Simulation summary

Cr1 Mo1 O12 W2 (Imm2, no. 44); PBEsol; unit cell dimension a: 7.359 Å; b: 7.386 Å; lattice parameter c: 8.030 Å; ρ: 5.384 g cm⁻³; mean nearest-neighbour (NN) spacing: 1.771 Å
BiFeO3 (P4mm), +1% biaxial strain in the (001) plane; rev-vdW-DF2; unit cell dimension a: 3.752 Å; lattice parameter c: 4.686 Å; ρ: 7.875 g cm⁻³; mean nearest-neighbour (NN) spacing: 1.998 Å; d_min(Fe–first shell): 1.850 Å; distance from iron to the furthest atom in its first coordination sphere: 1.979 Å; vs lab value: unstrained BiFeO3 (R3c): density 8.4 g/cm³
Co1 Fe1 (C2/m, no. 12); PBE; unit cell dimension a: 4.910 Å; b: 8.001 Å; lattice parameter c: 4.908 Å; ρ: 8.370 g cm⁻³; mean nearest-neighbour (NN) spacing: 2.445 Å; angle between the a and c axes of the conventional cell: 109.1 deg; vs lab value: Co1 Fe1 (wairauite, Pm-3m): density 8.2 g/cm³
Ge4 Si3 Sn1 (Amm2, no. 38), P = 2 GPa; PBE; unit cell dimension a: 4.027 Å; b: 8.076 Å; lattice parameter c: 11.41 Å; ρ: 4.417 g cm⁻³; mean nearest-neighbour (NN) spacing: 2.434 Å; d_min(Ge–first shell): 2.387 Å
Al1 Ga1 N2 (P3m1, no. 156), +3.6% [1-100] uniaxial strain; PBE; unit cell dimension a: 3.251 Å; lattice parameter c: 15.32 Å; ρ: 4.535 g cm⁻³; mean nearest-neighbour (NN) spacing: 1.930 Å; d_min(N–first shell): 1.909 Å; distance from nitrogen to the furthest atom in its first coordination sphere: 1.990 Å
Ge2 Si3 (C2/m, no. 12), +1% (001) biaxial strain; r2SCAN; unit cell dimension a: 13.08 Å; b: 3.950 Å; lattice parameter c: 9.561 Å; ρ: 3.566 g cm⁻³; mean nearest-neighbour (NN) spacing: 2.381 Å; d_min(Si–first shell): 2.359 Å
C2 Si1 Ti1 (P3m1, no. 156), -1% (0001) biaxial strain; LDA; unit cell dimension a: 3.120 Å; lattice parameter c: 15.87 Å; ρ: 3.722 g cm⁻³; mean nearest-neighbour (NN) spacing: 1.911 Å; d_min(Ti–first shell): 1.950 Å; distance from titanium to the furthest atom in its first coordination sphere: 2.056 Å
C2 Pb1 Si1 (P3m1, no. 156), -1% (0001) biaxial strain; PBE; unit cell dimension a: 3.373 Å; lattice parameter c: 5.725 Å; ρ: 7.635 g cm⁻³; mean nearest-neighbour (NN) spacing: 1.978 Å; d_min(Pb–first shell): 2.186 Å; distance from lead to the furthest atom in its first coordination sphere: 2.324 Å
Pt1 Si3 Ti4 (Pm, no. 6), +1.5% [001] uniaxial strain; PBE; unit cell dimension a: 5.072 Å; b: 3.667 Å; lattice parameter c: 6.787 Å; ρ: 6.195 g cm⁻³; mean nearest-neighbour (NN) spacing: 2.507 Å; d_min(Pt–first shell): 2.430 Å
Al2 Ga3 In1 Sb6 (P31m, no. 157), -2.4% (0001) biaxial strain; PBEsol; unit cell dimension a: 7.383 Å; lattice parameter c: 7.288 Å; ρ: 5.350 g cm⁻³; mean nearest-neighbour (NN) spacing: 2.630 Å; d_min(Sb–first shell): 2.611 Å; distance from antimony to the furthest atom in its first coordination sphere: 2.804 Å
Al1 Ga1 Ti2 (P4/mmm, no. 123), +4.5% [110] uniaxial strain; PBE; unit cell dimension a: 2.869 Å; lattice parameter c: 7.913 Å; ρ: 4.912 g cm⁻³; mean nearest-neighbour (NN) spacing: 2.780 Å; d_min(Ti–first shell): 2.768 Å; distance from titanium to the furthest atom in its first coordination sphere: 2.899 Å
C4 Ge3 Si1 (P-43m, no. 215), +3% (111) biaxial strain; PBEsol; unit cell dimension a: 4.592 Å; ρ: 5.047 g cm⁻³; mean nearest-neighbour (NN) spacing: 1.946 Å; d_min(C–first shell): 1.904 Å; distance from carbon to the furthest atom in its first coordination sphere: 2.019 Å; perpendicular strain ε⊥ along the (111) normal: -0.710 %
orthorhombic zinc silicon nitride (Pna21, no. 33), +0.5% [100] uniaxial strain; r2SCAN; unit cell dimension a: 5.264 Å; b: 6.246 Å; lattice parameter c: 5.022 Å; ρ: 4.887 g cm⁻³; mean nearest-neighbour (NN) spacing: 1.814 Å; d_min(N–first shell): 1.735 Å; vs lab value: ZnSiN2 (Pna21): a = 5.246, b = 6.28, c = 5.022 Å (powder XRD, on the paper's own axes)
Sr2CaHf3O9 (P4/mmm), at 4.5 GPa; PBEsol; unit cell dimension a: 4.052 Å; lattice parameter c: 12.15 Å; ρ: 7.445 g cm⁻³; mean nearest-neighbour (NN) spacing: 2.189 Å; mean Hf-site bond distance (CN = 6): 2.026 Å
N3 Ta2 Zr1 (C2/m, no. 12), P = 10 GPa; PBE; unit cell dimension a: 13.64 Å; b: 3.136 Å; lattice parameter c: 6.251 Å; ρ: 12.63 g cm⁻³; mean nearest-neighbour (NN) spacing: 2.184 Å; d_min(Zr–first shell): 2.236 Å
Si3 Sn1 (R3m, no. 160); PBEsol; unit cell dimension a: 4.034 Å; lattice parameter c: 19.86 Å; ρ: 3.613 g cm⁻³; mean nearest-neighbour (NN) spacing: 2.411 Å; d_min(Si–first shell): 2.342 Å; distance from silicon to the furthest atom in its first coordination sphere: 2.595 Å